Calculated properties

We ran DFT (r2SCAN) on the (21-30) surface of Zr5CSb3 (space group P63/mcm) and found that its work function is 4.12 eV. When Co3Sn2 intermetallic (space group Pnma) is calculated with r2SCAN+DMFT at 600 K with a fixed double counting, the daylight transmittance of a metal's 10 nm film by DMFT is 24 %, the paramagnet's gap in DMFT's optics is 0.0 eV, the weight of the conductivity under 0.5 eV by DMFT, as a share of the bands' is 100 %, the absorption coefficient at 5000 nm by DMFT is 23.3 per μm, the reflectance at 5000 nm by DMFT is 80 % and the solar absorptance of a flat surface by DMFT is 45.7 %. We ran HSE06+D3 on orthorhombic bismuth orthotantalate and found that its calculated band gap is 4.54 eV. Experimentally, BiTaO4 (phase not stated) has a band gap of 2.7 eV. We ran HSEsol on silver copper tantalum telluride (Ag2CuTaTe4) (space group P-42m) and found that its calculated band gap is 1.78 eV. We ran DD-r2SCANH with spin-orbit coupling on uranium titanium niobium oxide (UTiNb2O10) (space group Fddd) and found that its calculated band gap is 4.43 eV. When yttrium arsenide (Y6As5) (space group C2/m) (gap: HSE06) is calculated with an index that was given by hand (remark: with an index that was given by hand), the mask's difference in best focus between two pitches is 7.1 nm, the thickness for an optical density of 3 at 193 nm is 58 nm, the contrast of the mask's dense lines is 95.3 %, the film's refractive index n at 193 nm is 1.62 and the film's extinction coefficient k at 193 nm is 1.85. We ran DFT-PBEsol on the (100) surface of Er3InN (space group Pm-3m) and found that its surface energy is 1.32 J/m2. We ran DFT (r2SCAN) on Mg16TiAl12 intermetallic (space group I-43m) (no spin) and found that its shear modulus is 18.2 GPa and its Young's modulus is 49.3 GPa. We ran DFT (r2SCAN) on Hf3Si (space group P42/n) and found that its net magnetic moment is 0.00 μB/atom. When BaGa2SiS6 (space group P1) is calculated with hybrid DFT (HSE06), the calculated least direct gap is 3.89 eV. Experimentally, BaGa2SiS6 (alloy, R3) has a band gap of 3.75 eV. We ran r2SCAN+rVV10 on Zn3Se2S (space group Cc) and found that its lattice thermal conductivity along a at 300 K by the Boltzmann equation in r2SCAN is 15.38 W/(m K), its lattice thermal conductivity along b at 300 K by the Boltzmann equation in r2SCAN is 14.17 W/(m K), its lattice thermal conductivity along c at 300 K by the Boltzmann equation in r2SCAN is 15.95 W/(m K), its free path beyond which half of the heat is carried at 300 K by the Boltzmann equation in r2SCAN is 274.3 nm, its mean lattice thermal conductivity with one isotope of each element at 300 K by the Boltzmann equation in r2SCAN is 15.67 W/(m K) and its share of the heat-carrying phonons' scattering that is by four-phonon collisions at 300 K by the Boltzmann equation in r2SCAN is 14.0 %. We ran DFT (r2SCAN) on the (130) surface of ZrGe2 (space group Cmcm) and found that its surface energy is 1.29 J/m2. We ran DFT (r2SCAN) on Sr3As4 (space group Fdd2) and found that its electron-phonon coupling λ with 0.1 electrons per atom in r2SCAN is 1.19, its logarithmic mean energy of the phonons that couple with 0.1 electrons per atom in r2SCAN is 7.5 meV, its superconducting temperature by anisotropic theory with 0.1 electrons per atom in r2SCAN is 8.3 K and its superconducting temperature with 0.1 electrons per atom in r2SCAN is 7.9 K. We ran DFT (r2SCAN) on zinc indium gallium sulfide (ZnInGaS4) (space group I-4) and found that its density is 3.94 g/cm³, its energy above competing phases is 3 meV/atom and its cohesive energy is 3.50 eV/atom. We ran DFT (r2SCAN) on EuIrZn2 intermetallic (space group Cmcm) and found that its bulk modulus is 53 GPa. When ZrTeS (space group P3m1) is calculated with hybrid DFT (HSE06) (remark: without spin-orbit coupling), the calculated band gap is 0.28 eV. We ran DFT (r2SCAN) on magnesium tantalum nitride (MgTa2N4) (space group Cmcm) and found that its volume is 11.1 Å³/atom. We ran r2SCAN+U on holmium tungsten oxide (Ho3WO7) (space group C222_1) and found that its formation energy is -3.50 eV/atom. We ran DFT (r2SCAN) on hafnium titanium nitride (HfTi2N) (space group C2/m) and found that its density is 7.94 g/cm³, its energy above competing phases is 80 meV/atom, its cohesive energy is 6.18 eV/atom and its states at Fermi level is 0.52 per eV per atom. When ordered Hf0.5Zr0.5O2 (space group P2_1/c) is calculated with PBE0, the calculated band gap is 6.19 eV. We ran r2SCAN+rVV10 on Pd2SbTe (space group P-6m2) and found that its net magnetic moment is 0.00 μB/atom. We ran DFT (r2SCAN) on Ac3S4 (space group Cmmm) and found that its formation energy is -2.34 eV/atom. When Ge4SiS6 (space group Cc) is calculated with r2SCAN+rVV10, the shear modulus is 8 GPa and the Young's modulus is 20 GPa. When Li2Ca2Sn3 intermetallic (space group Cmcm) is calculated with DFT (r2SCAN), the volume is 25.6 Å³/atom. We ran Boltzmann equation in r2SCAN on Sc7In3N2 (space group Cmmm) (remark: without scattering by electrons; metallic, and in good metals electrons carry most of the heat; the lattice part leaves out scattering by electrons, so may be too high) and found that its ratio of the best direction's lattice thermal conductivity to the worst's at 300 K by the Boltzmann equation in r2SCAN is 2.01, its lattice thermal conductivity in its worst direction at 300 K by the Boltzmann equation in r2SCAN is 4.28 W/(m K), its mean lattice thermal conductivity at 300 K by the Boltzmann equation in r2SCAN is 7.13 W/(m K) and its mean lattice thermal conductivity in r2SCAN at 300 K in grains of 20 nm is 2.72 W/(m K). We ran DFT (r2SCAN) on D022-TiGa3 (space group I4/mmm) and found that its width of the hyperbolic range of photon energy is 0.00 eV, its chroma C* is 4, its lightness L* is 78, its redness a* is -1, its yellowness b* is -4 and its least plasma energy over polarisations is 4.49 eV. When BaPdCd2 (space group Cmcm) is calculated with DFT (r2SCAN), the London penetration depth without defects in r2SCAN, with any correction for spin-orbit coupling is 59 nm, the coherence length without defects in r2SCAN, with any correction for spin-orbit coupling is 3679 nm, the product of λ and the phonons' mean square energy in r2SCAN, with any correction for spin-orbit coupling is 37 meV² and the logarithmic mean energy of the phonons that couple in r2SCAN, with any correction for spin-orbit coupling is 8.3 meV. When lutetium silver telluride (LuAgTe2) (space group P3m1) is calculated with DFT (r2SCAN), the lattice thermal conductivity in its best direction at 300 K by the Boltzmann equation in r2SCAN is 0.92 W/(m K). We ran harmonic phonons (r2SCAN, with PBEsol+U's Born charges) on TlFeF6 (space group R-3) and found that its zero-point energy by r2SCAN is 47.3 meV per atom, its top of the phonon spectrum by r2SCAN is 590 cm⁻¹, its lowest phonon among the waves that double the cell (negative if imaginary) by r2SCAN is 38 cm⁻¹, its ratio of the lowest phonon gap's upper edge to its lower (1 if there is no gap) by r2SCAN is 1.11, its root-mean-square displacement of Tl along one axis at 0 K by r2SCAN is 0.0353 Å and its mean frequency of Tl's vibrations by r2SCAN is 113 cm⁻¹. When ordered In0.5Al0.5N (space group Pna2_1) is calculated with hybrid DFT (HSE06), the calculated least direct gap is 2.78 eV. Measurements on In0.5Al0.5N (alloy, wurtzite, P63mc) find an optical gap of 2.56 eV (film, sputtered on sapphire, degenerate n-type 10^20-10^21 cm-3, Burstein-Moss shifted). We ran r2SCAN, from the Fermi surface on ZrGeSi (space group Cmcm) and found that its mean plasma frequency is 3.75 eV. When ilmenite-type TlSbO3 is calculated with AMSET (on HSE06's bands), the mobility of electrons in the photodiode is 4.8 cm²/(V s) and the mobility of holes in the photodiode is 13.5 cm²/(V s).